Computed values

RuNbAs (F-43m, #216) by PET-OMat-S+D3(BJ) (machine-learned potential) -> atomic volume 17.3 Å³ per atom
Ga3AlAsSb3 (P3m1) by PET-OMAD-S (machine-learned potential) -> atomic volume 27.2 Å³ per atom
AlTa2 (P-62m, #189) by r²SCAN -> atomic volume 17.3 Å³ per atom
SnPb3SeTe3 (P4/mmm, #123) by SCAN -> atomic volume 32.4 Å³ per atom
Lu2GeMoO8 (I-4) by PET-MAD-S 1.6 (machine-learned potential) -> atomic volume 11.4 Å³ per atom
Heusler Rh2CuSn (Fm-3m) by mBEEF -> atomic volume 14.4 Å³ per atom; vs measured: volume = 14.51 Å³/atom (diffraction)
Fe4YMg (F-43m, #216) by HSE12s (remark: doubtful) -> atomic volume 18.4 Å³ per atom
Cu3Cr (Pm-3m, #221) by PBEsol (remark: not the ground state) -> atomic volume 12.3 Å³ per atom
Ca2TiGeO6 (Fm-3m) by r²SCAN -> atomic volume 10.9 Å³ per atom
InGeO3 (P-31m, #162) by WC -> atomic volume 14.9 Å³ per atom
TiSe (P-6m2) by r2SCAN+rVV10 -> atomic volume 17.0 Å³ per atom; vs measured: TiSe (P63/mmc): volume = 17.06 Å³/atom (diffraction)
Au3Ge (Pm-3m, #221) by HSE06 -> atomic volume 17.8 Å³ per atom
RhRuCaP2 (I-4m2, #119) by r2SCAN-L -> atomic volume 16.0 Å³ per atom
Ga3Sc2La (P4/mmm, #123), -0.8% biaxial strain in the (001) plane by HSE06 -> atomic volume 21.1 Å³ per atom
hcp Hf (P63/mmc, #194) by r²SCAN -> atomic volume 22.3 Å³ per atom; vs measured: volume = 22.35 Å³/atom (diffraction)
TaBa2O4 (I4/mmm, #139) by HSE06 -> atomic volume 16.0 Å³ per atom